Computed values

As measured, In3P2Sb (alloy, F-43m) has a highest zone-centre phonon of 295 cm⁻¹ (film, room-temperature Raman scattering). Calculations on In3P2Sb (I-4m2) (-1.5% equibiaxial strain in (110), other strain components zero) with LDA+SOC (remark: without LO-TO splitting) yield a top zone-centre optical mode of 320 1/cm.
With PBE, we obtain for MoSSe3W (P3m1) (-1.5% uniaxial deformation along [0001]) a calculated min. direct gap of 0.929 eV.
In experiments on ZrTiO4 (alloy, Pbcn), the formation enthalpy is -2024 kJ/mol (298 K, oxide-melt solution calorimetry). Calculations on ordered Zr0.5Ti0.5O2 (Cmmm) with MACE-MPA-0 (machine-learned potential) yield a heat of formation of -3.3 eV/atom.
Calculations on GeMn3 (Pm-3m) with PBEsol yield a heat of formation of -0.1 eV/atom.
Calculations on Mo2SeTe3 (P3m1) with PET-MAD-S 1.6+D3(BJ) (machine-learned potential) (remark: without LO-TO splitting) yield a top zone-centre optical mode of 313 1/cm.
With PBEsol, we obtain for HfSiO4 (Cmmm) (+3% shear strain between [010] and [100]) a conduction-band effective mass of 0.53 m₀.
With SevenNet-l3i5 (machine-learned potential), we obtain for GeIn2O7Si (Cm) (sheared by +3% between the [100] and [010] axes) a strain energy of 1.632 meV per atom and a shear stress τ of 1.349 GPa.
With rev-vdW-DF2, we obtain for Sc6Se2Te7 (C2/m) a heat of formation of -1.3 eV/atom.
Calculations on C2VW (Pmm2) (-2.25% equibiaxial strain in (100), other strain components zero) with vdW-DF-C09 yield a N(E) within ~0.2 eV of EF of 0.674 states/eV per atom, a Fermi-surface average of vF of 3.277 10⁵ m/s, a strain energy of 24.97 meV per atom and a mean biaxial stress (tension positive) of -19.77 GPa.
Calculations on Ca2O6SnTi (R3m) with MACE-MPA-0 (machine-learned potential) yield a lowest zone-centre optic mode frequency (negative when imaginary) of -212.4 1/cm.
With PBE, we obtain for Ge6Si5Sn (Cm) an a of 13.37 angstrom, a lattice parameter b of 4.033 angstrom, a cell length c of 11.42 angstrom, a density ρ of 4.141 g/cm^3, a nearest-neighbor distance averaged over all atoms of 2.440 angstrom and a β (conventional cell) of 115.2 °.
Calculations on PbZnSe2 (P3m1) with r²SCAN+rVV10 yield a conduction-band effective mass of 0.37 m₀.
With PBEsol, we obtain for a 2D sheet of ordered W0.5Mo0.5Se2 an electron affinity χ of 3.7 eV.
With PBEsol, we obtain for TaNbAl6 (C2/m) (at 8 GPa) a N(E) within ~0.2 eV of EF of 0.125 states/eV per atom.
With PBE, we obtain for BaSrHfNbO6 (Pmmm) a heat of formation of -3.1 eV/atom.
Calculations on GaLi2Pd (F-43m) with MACE-MPA-0 (machine-learned potential) (remark: without LO-TO splitting) yield a top zone-centre optical mode of 379 1/cm.
Calculations on C4CrTaTi2 (Cmmm) (+1% uniaxial deformation along [001]) with PBE yield a maximum first-shell Cr–neighbour separation r_max of 2.134 angstrom and an average transverse strain of -0.205 %.
Calculations on NiPdPt2Si4 (Pm) (at 15 GPa) with LDA yield a calculated Eg of 0.0 eV.
Calculations on RbCuTe (P4/nmm) (+0.5% biaxial strain in the (001) plane) with PBE yield a lattice strain perpendicular to the (001) planes of -0.526 %.
Calculations on In2Te5 (diindium pentatelluride) (I4/m) with PBEsol yield a C13 of 8.45 GPa, a C33 of 53.89 GPa, a C44 of 12.16 GPa, a Poisson's ratio νH in the Hill approximation of 0.192, a longitudinal wave velocity of the polycrystalline aggregate of 2.542 km/s and an aggregate shear-wave velocity VS of 1.569 km/s.
Calculations on Hf2O8SiZr (Pm) with PBEsol yield a heat of formation of -3.3 eV/atom.
In experiments on unstrained ZrO2 (Pca21), the volume is 11.28 Å³/atom (diffraction). With rigid-ion Morse (force field), we obtain for ZrO2 (Pca21) (+1.6% uniaxial strain along [001]) a volume per atom of 12 Å3/atom.
Calculations on BiIn2O6Y (P-3m1) with PBE yield a conduction-band effective mass of 0.47 m₀.
Calculations on CuMo9NiPt (P4mm) (under biaxial strain of +2.4% in the (001) plane) with r2SCAN yield a N(E) within ~0.4 eV of EF of 0.773 states/eV per atom, a strain energy of 7.450 meV per atom and a mean biaxial stress (tension positive) of 3.138 GPa.
Calculations on Sn3SSe2 (P-3m1) (at 1.5 GPa) with HSE06 yield a calculated min. direct gap of 0.345 eV.
With PBE, we obtain for Al4CuRu (I422) an out-of-plane (c-axis) ρλ product of 16.58 10⁻¹⁶ Ω m².
With PET-OMat-S (machine-learned potential), we obtain for Al4As3In4Sb5 (Pmm2) a θD from the mean sound velocity of 243.6 K.
Calculations on AlInO3 (Pm-3m) with PBE (remark: without LO-TO splitting) yield a top zone-centre optical mode of 759 1/cm.
With PBEsol, we obtain for Al4CaMgO8 (F-43m) a volume per atom of 10 Å3/atom.
With r2SCAN, we obtain for AgAlCo (F-43m) (remark: not the ground state) a volume per atom of 17 Å3/atom.
Calculations on RbPtFeF5 (Imma) with PBE+U yield an a of 6.596 angstrom, a lattice parameter b of 7.538 angstrom and a cell length c of 10.87 angstrom.
Calculations on a 2D sheet of GaInSeTe (isotropic in-plane strain of +2.4%) with SCAN yield a hole effective mass (harmonic mean over directions) of 0.217 m₀.